DFT results

Task: estimate the GGA-PBEsol result for PbRuSr2O6 (space group P4/mmm, no. 123).
Answer: calculated band gap 0.0 eV

Task: estimate the rev-vdW-DF2 result for Cu5Pt (space group Cmmm, no. 65).
Answer: calculated band gap 0.0 eV

Q: What does GW (G₀W₀@PBEsol) give for InAlN2 (space group P4/mmm, no. 123) (P = 3 GPa)?
A: The calculated band gap is 2.3 eV.
When Al0.5In0.5N (alloy, wurtzite, P63mc) is measured, the optical gap is 2.56 eV (film, sputtered on sapphire, degenerate n-type 10^20-10^21 cm-3, Burstein-Moss shifted).

Q: What does GW (G₀W₀@PBE) give for wurtzite indium monophosphide (-2% isotropic strain within the (0001) plane)?
A: The calculated band gap is 1.4 eV.
Measurements on InP (P63mc) find a band gap of 1.42 eV (nanostructure, 300 K, photoluminescence).

Q: What does LDA give for Sc2BiLaO6 (space group I-42m, no. 121)?
A: The calculated band gap is 2.2 eV.

Task: estimate the LAK result for a sheet of MoWSe4.
Answer: calculated band gap 1.7 eV

Task: estimate the TPSS result for Be3CS (space group P3m1, no. 156) (-2.4% isotropic strain within the (0001) plane).
Answer: calculated band gap 1.4 eV

Task: estimate the PBE0@PBE result for SnGe7S2Se6 (space group Pm, no. 6) (-1.6% isotropic strain within the (001) plane).
Answer: calculated band gap 1.3 eV

Q: What does GGA-PBE give for Co9Mg5Sb7 (space group P-6, no. 174)?
A: The calculated band gap is 0.0 eV.

Task: estimate the rev-vdW-DF2 result for Cs6OCl4 (space group R-3c) (on the lattice of Cs6OBr4).
Answer: calculated band gap 1.9 eV

Task: estimate the GGA-PBEsol result for MnCl2 (manganous chloride) (space group C2/m, no. 12) ((001) plane strained biaxially by -3%, remaining dimensions unchanged).
Answer: calculated band gap 1.5 eV

Q: What does RPBE give for osbornite (titanium(III) nitride) (-1.5% isotropic strain within the (110) plane)?
A: The calculated band gap is 0.0 eV.
Experiment gives unstrained TiN (rock-salt (B1), Fm-3m) a band gap of 0 eV (a metal, no gap).

Task: estimate the LDA result for FeTeS (space group P21/c) (-1% uniaxial strain along [010]).
Answer: calculated band gap 0.0 eV

Q: What does HSE06@PBE give for wurtzite gallium mononitride (+2% [0001] uniaxial strain)?
A: The calculated band gap is 3.0 eV.
Measurements on unstrained GaN (P63mc) find a band gap of 3.39 eV (300 K).

Q: What does MS2 give for NiAs-type niobium(II) sulfide (+1% isotropic strain within the (0001) plane)?
A: The calculated band gap is 0.0 eV.

Q: What does HSE06@PBE give for Ge2SiN4 (space group Pm, no. 6) ((001) plane strained biaxially by +3%, remaining dimensions unchanged)?
A: The calculated band gap is 3.7 eV.